Compound	Symmetry	Case	Theory	Result	experimental value
monoclinic Ba$_2$BiTaO$_6$	-	-	HSEsol	theoretical smallest direct gap 3.535 eV	Ba2BiTaO6 (R-3): band gap = 3.2 eV (film, 40 nm, optical absorption)
ZrTi$_2$InB	P4/mmm	-	AM05	theoretical band gap 0.00 eV	-
NaBO$_2$ (sodium metaborate)	Cmc2$_1$	under uniaxial strain of -3% in the [010] direction	vdW-DF3-opt2	energy relative to the unstrained cell 1.793 meV/atom; uniaxial stress, positive in tension -1.455 GPa	-
Ti$_5$In	P$\bar{6}$2m	+0.5% biaxial strain parallel to (0001)	DFT-PBEsol	density of states within about 0.2 eV of the Fermi level 0.928 states/eV per atom; energy relative to the unstrained cell 0.603 meV/atom; mean in-plane stress, positive in tension 1.089 GPa	-
LaH2Br	R-3m	-	DFT (LDA)	formation energy -1.35 eV/atom	-
TiNbZn2	P4/mmm	-2% uniaxial strain along [100]	HSE12	lowest optical phonon at the zone centre (negative if imaginary) 167.5 cm⁻¹	-
GeSi$_5$	P3m1	under 1.5 GPa pressure	M11	theoretical smallest direct gap 6.287 eV	-
NaSr$_2$AcTe$_4$	P2/m	-	MACE-MPA-0 (machine-learned potential)	shear modulus (Hill average) 19.14 GPa; Young's modulus (Hill average) 47.78 GPa; Poisson's ratio (Hill average) 0.248; longitudinal speed of sound in a polycrystal 3.325 km/s; transverse speed of sound in a polycrystal 1.923 km/s; elastic Debye temperature 189.8 K	-